Computed values

At the LAK on r²SCAN geometries level, an O atom (bonded to 3 In; to 4 In without the defect; 3.31 Å from the defect) at an O vacancy (charge +2; the missing O was bonded to 3 In and 1 Ga; nearest metals Ga at 2.1 Å, In at 2.5 Å, In at 2.5 Å, In at 2.7 Å and In at 3.3 Å) in amorphous oxide with a metal composition of In:Ga:Zn = 3:1:1 (remark: such values missed their lab check; a learned potential made the glass) shows a ¹⁷O quadrupolar coupling constant C_Q of 3.96 MHz.
According to HSE06 on r²SCAN+rVV10 geometries, a free-standing (010) film of 5 cation layers cut from monoclinic (P21/c) Hf0.5Zr0.5O2 (Hf and Zr in alternate planes, bare) (remark: this method missed its lab check; it may have no barrier to the lower form; only metastable; the k-mesh can miss a band edge) has an ionisation potential from the bulk valence band maximum at the higher-vacuum-level face of 8.90 eV and a bulk-referenced ionization potential on the side with the lower vacuum level of 8.73 eV.
At the r²SCAN + harmonic transition-state theory level, an interface-adjacent O vacancy for o-Hf0.5Zr0.5O2(100) on a-SiO2 (5.0 Å into the amorphous SiO2 from interface 1, total charge +1, reaction: Si-H-Si → Si-Si + H on a nearby anion) (remark: one path at one site in one model; only H's modes are counted; no tunnelling; not checked against measurements) shows a hydrogen/deuterium rate ratio of the forward reaction at 125 °C of 1.9 and a hydrogen/deuterium rate ratio of the forward reaction at 400 °C of 1.6.
At the r²SCAN with semicore states level, an O atom (bonded to 2 In and 1 Ga at 1.85 to 2.08 Å) in reduced-density amorphous InGaZnO4 (ρ = 5.24 g cm⁻³) (melt-quench model no. 6, without defects) (remark: such values missed their lab check; a learned potential made the glass) shows a ¹⁷O quadrupolar coupling constant C_Q of 4.49 MHz.
At the rev-vdW-DF2 level, the elementary step MoCl4* + Al* → MoCl3* + AlCl* on Mo(321) (remark: this method missed its lab check; the barrier may be too low, as DFT didn't follow the whole path; a reactant or product has no intact minimum) shows a transition-state energy relative to the separately adsorbed reactants of 0.71 eV.
At the r²SCAN level, O-site vacancy in amorphous quaternary In–Ga–Zn–O, In:Ga:Zn = 3:2:1 (174-atom supercell, sample 6, EF at the CBM, referenced to ½O2) (remark: a learned potential made the glass; not checked against measurements) shows a min. E_f over sites (charge state +2) of 1.73 eV and a min. E_f over sites (charge state 0) of 2.74 eV.
At the LAK on r²SCAN geometries level, a Ga atom (bonded to 6 O at 1.87 to 2.33 Å) in amorphous ternary oxide containing indium and gallium in a mole ratio of 1 to 1 (melt-quench model no. 4, without defects) (remark: such values missed their lab check; a learned potential made the glass; the sign means little, as η is near 1) shows a ⁷¹Ga quadrupolar coupling constant C_Q of 15.4 MHz.
According to rev-vdW-DF2, the band of the antisymmetric C-H stretch of CH3 bonded to Si (4 modes per cell) at the reacting site after the step O-H* + SiMe2(NMe2)2 → O-SiMe2(NMe2)* + HNMe2 on hydroxylated α-Al2O3(0001) surface with 15.3 bridging OH groups per nm² (1.4 nm² per periodic cell) (remark: the product may have lower forms) has an average length of the stretching bonds of 1.103 Å.
According to r²SCAN+rVV10, one CH4 molecule in hydrogenated amorphous SiCN with 21 atomic percent hydrogen (simulated as Si46N32C26H28) (bottleneck in one amorphous cell, ringed by 7 Si, 5 C and 2 N atoms, centred 1.33 Å from the closest atom of the unperturbed matrix, shortest contact d(H–H) = 1.50 Å, at the TS) (remark: the glass is a bond-switching model; bonds of the glass change; for the intact gas, which may also react with the glass) has a 7th highest guest harmonic frequency in the frozen-host approximation of 1370 cm⁻¹, a 8th highest guest harmonic frequency in the frozen-host approximation of 1350 cm⁻¹, a 9th highest guest harmonic frequency in the frozen-host approximation of 1340 cm⁻¹, a 10th highest guest harmonic frequency in the frozen-host approximation of 760 cm⁻¹, a 11th highest guest harmonic frequency in the frozen-host approximation of 560 cm⁻¹ and a 12th highest guest harmonic frequency in the frozen-host approximation of 400 cm⁻¹.
At the r²SCAN+rVV10 level, the reaction SiH2(NEt2)2 → C8H21N2Si* + H* (by C-H scission; SiH2(NEt2)2 = bis(diethylamino)silane) on bare Cu(111) (1.48 nm² cell) (remark: this method missed its lab check on barriers) shows an energy barrier with respect to the adsorbed state of 1.04 eV and a ΔE‡ relative to the separated reactants of -0.75 eV.
According to transition-state theory on r²SCAN+rVV10, the reaction SiMe3(NEt2) → C7H18NSi* + H* (by C-H scission; SiMe3(NEt2) = (diethylamino)trimethylsilane) on W(110) (clean surface) (supercell area 1.13 nm², p_gas = 10 Pa) (remark: this method missed its lab check on sticking probabilities) has an Ea(from adsorbed state, 250 °C) in the Arrhenius rate law of 0.26 eV, a log10 of the pre-exponential factor for the reaction from the adsorbed state in s⁻¹ at 250 °C of 11.8, a log k (base 10, k in s⁻¹) for the surface reaction from the adsorbed state at 250 °C of 9.3, a log10(k_rev/s⁻¹) at 250 °C of -1.6 and a decadic logarithm of the reaction probability per incident molecule at 250 °C of 0.0.
At the r²SCAN + a Boltzmann size-effect model level, hexagonal ReB2 ((10-11) single crystal, in-plane transport perpendicular to [-12-10], fully diffuse surface scattering (p = 0)) (remark: not checked against measurements; its bulk resistivity comes from a calculation that missed its lab check) shows a film resistivity ρ at t = 5 nm, T = 295 K of 10.6 μΩ·cm, a film resistivity ρ at t = 10 nm, T = 295 K of 7.35 μΩ·cm and a film resistivity ρ at t = 20 nm, T = 295 K of 5.57 μΩ·cm.
At the B2GP-PLYP-D3(BJ)//ωB97X-D3(BJ) level, dissociative electron attachment to gas-phase W(OH)4 forming OH⁻ and W(OH)3 (remark: not checked against measurements; a ground state's spin is unsure) shows a 0 K thermochemical threshold energy of 2.76 eV.
At the r²SCAN-D4/SMD//B3LYP-D4 with 12 explicit outer waters level, the aqueous half-reaction [Ru(C6H5N3)(H2O)5]³⁺ + e⁻ ⇌ [Ru(C6H5N3)(H2O)5]²⁺ (ligand, in any protonation state: benzotriazole) (remark: the method's mean absolute error on like measurements is 0.30 V; a structure keeps a stray imaginary mode) shows a standard redox potential (vs. SHE) of 0.23 V.
According to ωB97M-V/SMD//B3LYP-D4, the first intermediate in the aqueous cleavage of the Si-O bond of Si(OH)F2-OSiH3 (a cluster model of SiO2) by HF with acetic acid (3 further explicit waters, etchant at 1 mol/L, its parts already together, associative path; at this point: adduct) has a WBI(Si–O_leaving) of 0.67, an IAO charge on the central Si atom of 2.00 e and an IAO partial charge of the leaving oxygen atom of -1.01 e.
At the LDA level, ZrO2, tetragonal, S.G. P42/nmc, 6.25% of cation sites occupied by Ge (film constrained in plane to the (111) net of the polar phase, biaxially strained by -1%, own lowest-energy orientation, alloy modeled by one Zr30Ge2O64 SQS) (remark: the same calculation in r2SCAN+rVV10 missed its lab check; functionals disagree widely) shows an average low-frequency dielectric constant at constant strain of 34.0, a static permittivity normal to the film at fixed strain, with its fourfold axis at about 55° to the film's normal of 37.9, an ε_min^S (static, smallest principal value) of 22.2, a middle eigenvalue of the static dielectric tensor at fixed strain of 34.2 and a highest principal static relative permittivity at constant strain of 45.7.
In the lab, Ir2BaB2 (I4/mmm) shows a = 3.935 Å. At the r²SCAN level, Ir2BaB2 (space group I4/mmm, tetragonal) shows an a-axis length of 3.936 Å and a c of 11.468 Å.
According to one-shot HSE06 on r²SCAN+rVV10 orbitals and geometries, a free-standing ZrO2 slab (parent phase: tetragonal P42/nmc, orientation: (110), cation layers: 2) (bare slab constrained to its own symmetry, lateral cell dimensions optimized, areas based on the original cut, indices in the 3.6 × 3.6 × 5.2 Å basis) (remark: not checked against measurements) has an energy of the parent bulk crystal relative to the bulk monoclinic (P21/c) phase of 96.6 meV per cation.
At the rev-vdW-DF2 level, the band of the scissor of SiH2 bonded to two Si (one mode per cell) at the reacting site before the step SiH2* → Si* + H2(g) (bridging the two atoms of one dimer (Si and Si)) on otherwise clean Si(001)-2×1 (2.4 nm² cell) shows a harmonic vibrational frequency of 850 cm⁻¹.
According to B3LYP-D4/C-PCM with no outer waters, the aqueous species Co(C3H4N2)(OH)(H2O)4²⁺ (octahedral, singlet, ligand bound by 1 ring N, protonated at ring N; ligand, in any protonation state: pyrazole) has a Co-N(ring) coordination bond length of 1.905 Å, a Co–OH bond length of 1.844 Å, a shortest bond distance between cobalt and an aqua ligand of 1.928 Å and a longest Co–O(H2O) bond of 1.983 Å.
According to RPBE//rev-vdW-DF2, AlB2-type ScB2 (space group P6/mmm) (remark: not checked against measurements) has a ΔfG at T = 200 °C within the harmonic approximation of -0.807 eV/atom, a ΔfG at T = 300 °C within the harmonic approximation of -0.804 eV/atom and a ΔfG at T = 400 °C within the harmonic approximation of -0.800 eV/atom.
According to r²SCAN+rVV10, pseudomorphic Hf on Mo(100) (2 monolayers) (remark: the slab's magnetism may be an artefact) has an E_vac − EF of 4.27 eV, a shortest interfacial bond length to substrate Mo of 2.88 Å, a q_Bader per atom (first layer) of 0.80 e, a magnitude of the Hirshfeld spin moment per top-layer atom of 0.59 μB and an εd − EF (top layer) of 1.92 eV.
At the PBEsol level, CaBe2Ge2-type Pd2SrSb2 (r2SCAN-relaxed structure) shows an average Fermi velocity of 5.95 ×10⁵ m/s.
According to PBE0-D3(BJ)//ωB97X-D3(BJ), the gas-phase dissociative electron attachment e⁻ + GaMe(NHMe) → GaMe + NHMe⁻ (remark: not checked against measurements) has a 0 K thermochemical threshold energy of 1.53 eV.
According to transition-state theory with Eckart tunneling on r²SCAN-D4//ωB97X-D3(BJ), the gas-phase reaction HCl + Si(OSiH3)3 → H + SiCl(OSiH3)3 (second reactant: a molecular model of an E′ centre, which is a threefold Si with an unpaired electron; surface modeled: silica) (remark: not checked against measurements) has a log10 of the high-pressure-limit rate constant (cm³ molecule⁻¹ s⁻¹) at 100 °C of -16.2, a log10 of the high-pressure-limit rate constant (cm³ molecule⁻¹ s⁻¹) at 200 °C of -15.6, a log10 of the high-pressure-limit rate constant (cm³ molecule⁻¹ s⁻¹) at 300 °C of -15.1 and a log10 of the high-pressure-limit rate constant (cm³ molecule⁻¹ s⁻¹) at 400 °C of -14.7.
At the ωB97X-D3(BJ) level, gaseous CdCl⁻ (singlet, anion of: cadmium monochloride) shows a ZPE of 0.011 eV and a harmonic frequency of 179 cm⁻¹.
At the r²SCAN-D4//ωB97X-D3(BJ) level, gas-phase ligand exchange between TiBr4 and Zn(C2H5)2 to form Ti(C2H5)Br3 and Zn(C2H5)Br (remark: not checked against measurements) shows a ΔHr(T = 298 K) of -21.4 kJ mol⁻¹.
At the r²SCAN+rVV10 level, a gain peak (mostly the antisymmetric C-H stretch of CH3 bonded to N) in the infrared difference spectrum (after less before, reacting groups only, field normal to the surface, 20 cm-1 line width) of the step N-H* + SiMe2(NMe2)2 → N-SiMe(NMe2)2* + CH4 on β-Si3N4(0001) with 6.0 NH2 and 6.0 NH per nm² (1.5 nm² cell) (remark: not checked against measurements; the product may have lower forms) shows an increase in infrared intensity per cell (equivalent single line of the same height) of 25 km/mol.
According to r²SCAN+rVV10//PBE0-D3(BJ), the gas-phase reaction Al(N(CH3)2)2F → Al(N(CH3)2)(CH3N)F + CH3 (remark: not checked against measurements) has a ΔHr(T = 298 K) of 330.7 kJ mol⁻¹.
At the RPBE//rev-vdW-DF2 level, SiICH2CHCH2* → SiCH2CHCH2* + I* on the Si-terminated CoSi2(111) surface shows an intrinsic activation energy of the surface step, from the adsorbed reactant of 0.38 eV.
At the r²SCAN+rVV10 level, RuO4 on O-precovered Ru(0001) (quarter monolayer, hcp hollows, 2×2 periodicity) (adsorbed as the whole molecule, 0.99 per square nanometre) (remark: partly dissociated, with a bond stretched by over 18%; at best metastable, as a reacted form is lower in r2SCAN+rVV10) shows an E_def,surf of 0.37 eV, a distortion energy of the adsorbate, E_dist,ads of 5.26 eV, an adsorbate-slab interaction energy, excluding deformation energies of -9.40 eV, a nonlocal dispersion contribution to the adsorption energy of -0.60 eV, a change in zero-point energy upon adsorption of -0.02 eV and a top harmonic vibrational wavenumber of the adsorbate of 981 cm⁻¹.
At the r²SCAN+rVV10 level, the polar Pca2₁ phase of Hf0.5Zr0.5O2 with 12.5 cat.% Ti ((111)-oriented film at 0% biaxial strain, single Hf14Zr14Ti4O64 special quasirandom structure) shows an effective coordination number of oxygen of 3.3 and an average bond length of O of 2.113 Å.